{"formula": "Ca₃YPt₄", "sg": "I4/mmm, #139", "case": "neutral missing Pt atom, 32-atom cell", "xc": "r2SCAN+SOC", "remark": "doubtful", "electronic density of states near the Fermi level (within about 0.4 eV) [states/eV per atom]": 0.336}
{"formula": "L12 FePd₃", "case": "Sb replacing Fe, 11.1% Sb", "xc": "HSE06", "electronic density of states near the Fermi level (within about 0.4 eV) [states/eV per atom]": 0.374, "spin polarization ratio near the Fermi energy [%]": -32.22, "total spin magnetic moment of the cell [Bohr magnetons]": 36.1, "largest atomic spin magnetic moment [Bohr magnetons]": 3.863}
{"formula": "Y3Pt12Ga", "sg": "P4/mmm", "case": "neutral Pt interstitial, 32-atom cell", "xc": "MS0", "electronic density of states near the Fermi level (within about 0.4 eV) [states/eV per atom]": 0.563}
{"formula": "HfN", "sg": "P63/mmc", "case": "Se substituting for N, 1 in 24", "xc": "HISS", "electronic density of states near the Fermi level (within about 0.4 eV) [states/eV per atom]": 0.202}
{"formula": "Ni₂AuSn₂", "sg": "P3m1, #156", "case": "neutral Ni-on-Au antisite, 30-atom cell", "xc": "r2SCAN+rVV10", "electronic density of states near the Fermi level (within about 0.4 eV) [states/eV per atom]": 0.399}
{"formula": "MgZnAl", "sg": "P-62m, #189", "case": "Cd replacing Mg, 11.1% Cd", "xc": "r2SCAN", "electronic density of states near the Fermi level (within about 0.4 eV) [states/eV per atom]": 0.312}
{"formula": "ordered Ta₀.₅Nb₀.₅Co₂", "sg": "P-6m2, #187", "xc": "PBEsol", "electronic density of states near the Fermi level (within about 0.4 eV) [states/eV per atom]": 1.447, "spin polarization ratio near the Fermi energy [%]": -3.62, "largest atomic spin magnetic moment [Bohr magnetons]": 0.233}
{"formula": "MnPd6In", "sg": "P4/mmm", "xc": "LDA (VWN)", "electronic density of states near the Fermi level (within about 0.4 eV) [states/eV per atom]": 0.889, "spin polarization ratio near the Fermi energy [%]": 8.73, "largest atomic spin magnetic moment [Bohr magnetons]": 3.772}
{"formula": "ScHfRhCo", "sg": "F-43m, #216", "xc": "r2SCAN", "electronic density of states near the Fermi level (within about 0.4 eV) [states/eV per atom]": 0.402, "spin polarization ratio near the Fermi energy [%]": 48.52, "largest atomic spin magnetic moment [Bohr magnetons]": 1.430}
{"formula": "Hf₃Co₄Ge₂Si₂", "sg": "Immm, #71", "xc": "r2SCAN", "electronic density of states near the Fermi level (within about 0.4 eV) [states/eV per atom]": 0.591}
{"formula": "Zr₅GaSn₃", "sg": "P6₃/mcm, #193", "xc": "LDA", "electronic density of states near the Fermi level (within about 0.4 eV) [states/eV per atom]": 0.650}
{"formula": "BaLa₂Co", "sg": "R3m, #160", "case": "Ru replacing Co, 1 in 7", "xc": "r2SCAN", "electronic density of states near the Fermi level (within about 0.4 eV) [states/eV per atom]": 0.993}
{"formula": "Hf2GaC", "sg": "R3m", "case": "neutral Ga-on-C antisite, 28-atom cell", "xc": "MS1", "electronic density of states near the Fermi level (within about 0.4 eV) [states/eV per atom]": 0.411}
{"formula": "TaZn₂", "sg": "P6₃/mmc, #194", "xc": "r2SCAN", "electronic density of states near the Fermi level (within about 0.4 eV) [states/eV per atom]": 0.544}
{"formula": "YNi₃Si₃", "sg": "I4/mmm, #139", "case": "Au replacing Ni (5-fold site), 1 in 12", "xc": "r2SCAN+rVV10", "electronic density of states near the Fermi level (within about 0.4 eV) [states/eV per atom]": 0.346}
{"formula": "Fe2AlB2", "sg": "P4/mbm", "xc": "mBEEF", "electronic density of states near the Fermi level (within about 0.4 eV) [states/eV per atom]": 0.161, "spin polarization ratio near the Fermi energy [%]": 31.44, "largest atomic spin magnetic moment [Bohr magnetons]": 1.578, "expt.": "Fe2AlB2 (orthorhombic Fe2AlB2 type, Cmmm): ordered moment = 1.4 μB (for Fe, neutron powder diffraction)"}
{"formula": "Pt2Si3", "sg": "P63/mmc", "xc": "OFR2", "electronic density of states near the Fermi level (within about 0.4 eV) [states/eV per atom]": 0.281}
{"formula": "CrRhPtPd", "sg": "P4mm", "xc": "r2SCAN", "electronic density of states near the Fermi level (within about 0.4 eV) [states/eV per atom]": 0.818, "largest atomic spin magnetic moment [Bohr magnetons]": 2.785}
{"formula": "Sc3MnC3", "sg": "Cmcm", "xc": "PBEsol", "electronic density of states near the Fermi level (within about 0.4 eV) [states/eV per atom]": 0.544, "G_Hill [GPa]": 81.54, "Hill-averaged Young's modulus [GPa]": 207.7, "VRH Poisson's ratio": 0.273, "longitudinal wave velocity of the polycrystalline aggregate [km/s]": 7.875, "transverse sound velocity v_t of the polycrystalline aggregate [km/s]": 4.398}
{"formula": "Hf₂PdAu₃", "sg": "P4mm, #99", "case": "Zr replacing Hf (next to 9 Au and 1 Pd), 1 in 8", "xc": "HSE06", "electronic density of states near the Fermi level (within about 0.4 eV) [states/eV per atom]": 0.212}
{"formula": "Ca₂Ir₄NiP₃", "sg": "P-4m2, #115", "xc": "r2SCAN+rVV10", "electronic density of states near the Fermi level (within about 0.4 eV) [states/eV per atom]": 0.513}
{"formula": "Sc₄RuIr₃", "sg": "I4/mmm, #139", "case": "neutral missing Sc atom, 32-atom cell", "xc": "SG4", "electronic density of states near the Fermi level (within about 0.4 eV) [states/eV per atom]": 0.466}
{"formula": "YZr₂Cu₉", "sg": "R-3m, #166", "case": "neutral missing Cu atom (site 2 of 3), 36-atom cell", "xc": "HSE12s", "electronic density of states near the Fermi level (within about 0.4 eV) [states/eV per atom]": 0.587}
{"formula": "CoPd2Ni9", "sg": "P4/mmm", "case": "neutral Pd vacancy, 48-atom cell", "xc": "BEEF-vdW", "electronic density of states near the Fermi level (within about 0.4 eV) [states/eV per atom]": 1.410, "spin polarization ratio near the Fermi energy [%]": -69.69, "total spin magnetic moment of the cell [Bohr magnetons]": 32.24, "largest atomic spin magnetic moment [Bohr magnetons]": 1.839}